Simulation summary

Formula & Space group & Case & Method & Remark & Result & experiment \\
\hline
In2Cu2Ag2Au3 & P3m1 & - & MS2 & doubtful: it includes the strain energy of another functional's geometry & energy of formation -0.1 eV/atom & - \\
SrSi6N8 & Imm2 & [001], [100] shear strain component = +4.5% & PBEsol & - & mean distance to the nearest neighbour 1.774 Å; shortest distance from N to its first shell of neighbours 1.678 Å; longest distance from N to its first shell of neighbours 1.778 Å & - \\
Al2KRbBr8 & Cmmm & - & PBEsol & - & lowest optical phonon at the zone centre (negative if imaginary) -39.35 cm⁻¹; mean electronic relative permittivity 3.580; long-wavelength refractive index (mean over directions) 1.892 & - \\
ZnMgO2 & C2/m & -2.4% strain applied along the [100] axis & rigid-ion Morse (force field) & - & energy relative to the unstrained cell 4.755 meV/atom; uniaxial stress, positive in tension -6.724 GPa & - \\
ReW3S6Se2 & P3m1 & - & revTPSS & doubtful: it includes the strain energy of another functional's geometry & energy of formation -0.6 eV/atom & - \\
NbTaCN & R3m & [1-100], [0001] shear strain component = +4.5% & WC & - & density of states within about 0.2 eV of the Fermi level 0.296 states/eV per atom; mean Fermi velocity 7.550 10⁵ m/s & - \\
Lu2O3 & R-3c & - & TPSS & doubtful: the result may have an error that comes from the set-up or the analysis & calculated band gap 4.1 eV & Lu2O3 (Ia-3): band gap 5.5 eV (optical edge) \\
Sb2SSeI2 & - & 2D sheet, biaxial strain ε∥ = +1.5% & PBEsol+D3(BJ) & - & ionization energy 5.8 eV & - \\
CeOTe & F-43m & - & LDA & - & lowest optical phonon at the zone centre (negative if imaginary) -127.5 cm⁻¹; birefringence (extraordinary less ordinary index) 0.000 & - \\
Pt3TeSe5 & P3m1 & - & LDA & doubtful: it includes the strain energy of another functional's geometry & energy of formation -0.4 eV/atom & - \\
Al2Ga3InP6 & P3m1 & - & revPBE+D3(BJ) & - & volume 21 Å³/atom & - \\
SmSbTe & P4/nmm & - & PBE & - & volume 30 Å³/atom & - \\
hafnium titanate (HfTiO4) & Cm & - & r2SCAN & doubtful & hole mass (harmonic mean over directions) 4.368 m_e & - \\
ScInCu2O4 & P-3m1 & - & SevenNet-l3i5 (machine-learned potential) & - & shear modulus (Hill average) 37.79 GPa; Young's modulus (Hill average) 103.1 GPa; elastic constant C11 162.9 GPa; elastic constant C12 71.81 GPa; elastic constant C13 99.63 GPa; elastic constant C33 353.6 GPa & - \\
AlIn3As4 & Pm & - & PBE & - & energy relative to the Cm order with 42% unlike pairs 5.119 meV/atom & - \\
lead zirconate (PbZrO3) & Pnma & +3% uniaxial deformation along [010], cell otherwise fixed & PBE & doubtful & hole mass (harmonic mean over directions) 0.810 m_e & - \\
cassiterite (tin dioxide) & - & [001], [100] shear strain component = +3.6% & PBEsol & - & mean distance to the nearest neighbour 2.059 Å; shortest distance from Sn to its first shell of neighbours 2.059 Å; longest distance from Sn to its first shell of neighbours 2.087 Å & - \\
Mo2W2S3Te5 & Pm & +0.75% strain applied along the [100] axis & PBE+D3(BJ) & - & volume 22 Å³/atom & - \\
GaB5N5P & Amm2 & - & PBE+D3 & doubtful & hole mass (harmonic mean over directions) 0.438 m_e & - \\
MgZn2O3 & P3m1 & - & PBE & - & mean electron mass 0.21 m_e & - \\
titanium orthosilicate (TiSiO4) & Cmmm & - & LDA & - & hole mass (harmonic mean over directions) 1.900 m_e & - \\
ZrSSe & P3m1 & - & PBE+D3(BJ) & - & density 4.871 g/cm³; mean distance to the nearest neighbour 2.627 Å; lattice constant a 3.601 Å; lattice constant c 24.56 Å; mean distance from the Zr site to its 6 nearest neighbours 2.640 Å & - \\
Nb6CP5 & P2/m & external pressure of 3 GPa & PBE & - & density of states within about 0.4 eV of the Fermi level 0.569 states/eV per atom & - \\
Zr2PbBaO6 & Cmmm & - & MACE-MPA-0 (machine-learned potential) & - & energy of formation -3.0 eV/atom & - \\